Simulation summary

At the DFT-r2SCAN level, VCu$_2$Zn (P4/mmm) shows an atomic volume of 12.4 Å^3/atom.
According to r2SCAN-L, BaAg$_2$Si$_2$ (I4/mmm) has an atomic volume of 22.0 Å^3/atom.
At the DFT-r2SCAN level, Mg$_3$SSe$_2$ (Immm) (at 5 GPa) shows an atomic volume of 18.3 Å^3/atom.
According to DFT-r2SCAN, Ca$_2$RhNiZn (Imm2) (at 6 GPa) has an atomic volume of 18.1 Å^3/atom.
At the MS2 level, HfGe (Fm$\bar{3}$m) shows an atomic volume of 19.3 Å^3/atom.
At the optB88-vdW level, MgZrIrIn (F-43m) (+3% biaxial strain in the (001) plane) shows an atomic volume of 18.5 Å^3/atom.
According to MACE-MPA-0 (machine-learned potential), PbSn$_3$Se$_4$ (Cmmm) has an atomic volume of 28.3 Å^3/atom.
According to r2SCAN+rVV10, Ir$_4$NiAu (P4/mmm) has an atomic volume of 14.0 Å^3/atom.
According to rVV10, ordered PtS$_{1.5}$Te$_{0.5}$ (P3m1) has an atomic volume of 20.7 Å^3/atom.
At the DFT-PBEsol level, Hf$_4$Ti$_4$BiAsSb$_2$ (Amm2) shows an atomic volume of 19.3 Å^3/atom.
When unstrained PbS (Fm-3m) is measured, the volume is 26.15 Å³/atom (diffraction). According to DFT-PBEsol, galena (PbS) ([110] axis strained uniaxially by +0.5%) has an atomic volume of 25.6 Å^3/atom.
In experiments on Te (P3121), the volume is 33.94 Å³/atom (diffraction). At the DFT-r2SCAN level, Te (R$\bar{3}$) shows an atomic volume of 37.1 Å^3/atom.
According to DFT-PBEsol, Ni$_8$N (Fm$\bar{3}$m) has an atomic volume of 10.0 Å^3/atom.
In the lab, unstrained VO2 (P42/mnm) shows a volume of 9.77 Å³/atom (diffraction). At the HSEsol level, rutile VO$_2$ (P4$_2$/mnm) (biaxially strained by +1.5% in the (110) plane) shows an atomic volume of 9.7 Å^3/atom.
At the GAM level, CsCo2P2 (I4/mmm) shows an atomic volume of 20.4 Å^3/atom.
At the PET-MAD-S 1.6 (machine-learned potential) level, CdZn$_2$STe$_2$ (I$\bar{4}$m2) shows an atomic volume of 27.3 Å^3/atom.